Calculated properties

Within r2SCAN, monoclinic KTl2InF6 (P2_1/c, monoclinic) is found to have a 3p-projected electron count per K site in the occupied bands of 6.0, a K 3p-band center vs. VBM (occupied states) of -10.39 eV, a 6s-projected electron count per Tl site in the occupied bands of 1.8, a Tl 6s-band center vs. VBM (occupied states) of -1.84 eV, a 6p-projected electron count per Tl site in the occupied bands of 0.4 and a Tl 6p-band center vs. VBM (occupied states) of -2.38 eV.

Within r2SCAN, hexagonal Hf3Ir2Sn3 (P-62m, hexagonal) is found to have an unscreened free-electron (Drude) plasma energy of 3.69 eV, a minimum unscreened ħω_p over polarizations of 3.27 eV, a lowest-energy plasmon of 15.78 eV, an α_s (opaque sample) of 41 %, a visible light transmittance of a 10 nm film of 19 % and a spectral width of the hyperbolic regime of 0.00 eV.

Within r2SCAN, HfZr5Al3 (P63/mcm) is found to have an enthalpy of formation of -0.38 eV/atom.

rhombohedral HfMn2 (R-3m, rhombohedral) was studied in r2SCAN, where its enthalpy of formation equals -0.15 eV/atom. In experiments on HfMn2 (P63/mmc), the formation enthalpy is -61 kJ/mol (give or take 0.021, by direct synthesis calorimetry).

Within r2SCAN+rVV10, C14H12CdO7 (Ima2) is found to have a hole mass parallel to the c-axis of 13 m_e.

Within r2SCAN with spin–orbit coupling, C10H14O3Se (P-1) is found to have a magnitude of the valence-band spin splitting of 0.00 meV, a linear spin-splitting coefficient for holes of 0.00 eV Å, a spin splitting of the conduction band of 0.00 meV and a CB spin-splitting coefficient α of 0.00 eV Å.

monoclinic Sc3MgO (Cm, monoclinic) was studied in r2SCAN, where its reflectivity for light of wavelength 450 nm equals 46 %, its reflectivity for light of wavelength 550 nm equals 51 %, its reflectivity for light of wavelength 633 nm equals 54 % and its reflectivity for light of wavelength 650 nm equals 54 %.

Within r2SCAN+rVV10, tetragonal CsLiSe (P4/nmm, tetragonal) is found to have a NN Li–Se separation of 2.67 Å and a NN Cs–Se separation of 3.57 Å.